revTPSS gives B2GaAl2N5 (space group I-4m2) a harmonic mean of the directional hole effective masses of 0.694 m₀.

r²SCAN predicts that orthorhombic RuB2 has an average volume per atom of 9 Å³/atom. In experiments on it, the volume is 8.97 Å³/atom (diffraction).